| crystal | symmetry | case | functional | remark | result | experimental value |
|---|---|---|---|---|---|---|
| ZrSeTe | - | 2D sheet, bilayer, 180° twist, Te on top of Zr | r²SCAN | doubtful: the smearing may have much effect on the result | E_vac − E_VBM 5.63 eV | - |
| Bi2Te2Se | - | sheet, two layers, parallel, Te over Se | PBE+D3(BJ) | - | a-axis lattice constant 4.276 angstrom; ⟨d_NN⟩ 3.050 angstrom; thickness between the outermost atoms 17.18 angstrom; centre-to-centre interlayer spacing 9.944 angstrom | - |
| BaMg2Bi2 | P-3m1 | - | PBE | - | atomic volume 35.0 Å^3/atom | volume = 33.63 Å³/atom (diffraction) |
| Li2SrNb2O7 | I4/mmm | - | LDA | - | calculated bandgap energy 1.42 eV | - |
| FePtPdNi | Pmmm | - | MACE-MPA-0 (machine-learned potential) | - | bulk elastic modulus 193 GPa | - |
| indium monotelluride (InTe) | - | 2D sheet, bilayer, 180° twist, Te on top of In | PBE+D3(BJ) | - | adhesion energy between the two layers 0.297 J/m2 | - |
| ZrTe2 | - | sheet, two layers, turned 180°, Te over a deeper Te | PBE+D3(BJ) | doubtful | work function φ 4.86 eV | - |
| MgPtHgSi | P63mc | - | PBE | - | atomic volume 18.3 Å^3/atom | - |
| ordered TiPtGe0.5Si0.5 | P-4m2 | - | LDA | - | formation enthalpy -0.93 eV/atom | - |
| HfTiN | Cmmm | 1:1 superlattice | PBE | - | D(E) averaged from about 0.4 eV below to about 0.4 eV above E_F 0.489 states/eV per atom | - |
| boron phosphide (BP) | - | 2D sheet, bilayer, 0° twist, B atop B | HSE06 | - | calculated direct band gap 0.773 eV | - |
| niobium diselenide (NbSe2) | - | 2D sheet, bilayer, 180° twist, Se above a hollow site | SCAN | - | D(E) averaged from about 0.2 eV below to about 0.2 eV above E_F 0.834 states/eV per atom | - |